| Compound | Symmetry | Theory | Result | experiment |
|---|---|---|---|---|
| monoclinic SrLiBO3 | P21/c, no. 14 | HSE06 | a 6.596 Å; lattice constant b 6.638 Å; length of lattice vector c 7.795 Å; lattice parameter β 123.76 deg | a = 6.476, b = 6.684 Å (diffraction, on the paper's own axes) |
| K2Ca(CO3)2 | R-3m | rev-vdW-DF2 | mean atomic volume 13.7 Å^3/atom | volume = 13.83 Å³/atom (diffraction) |
| tetragonal AgTlTe2 | I-4m2, no. 119 | r2SCAN | a 3.566 Å; length of lattice vector c 18.831 Å | a = 3.92, c = 15.22 Å (diffraction) |
| tetragonal PdCs2Se8 | I41/acd, no. 142 | AM05 | a 15.160 Å; length of lattice vector c 13.382 Å | - |
| orthorhombic ZrCuRbSe3 | Cmcm, no. 63 | BLYP | mean atomic volume 28.0 Å^3/atom | - |
| wurtzite aluminium nitride | - | r2SCAN | static dielectric constant 8.2 | static permittivity = 8.5 (wurtzite, approximate) |
| rock-salt CaTe | Fm-3m | revPBE | a 6.464 Å | a = 6.356 Å (NaCl type, 298 K) |
| full-Heusler SnHfNi2 | - | r2SCAN | cohesive energy E_coh 5.21 eV per atom | - |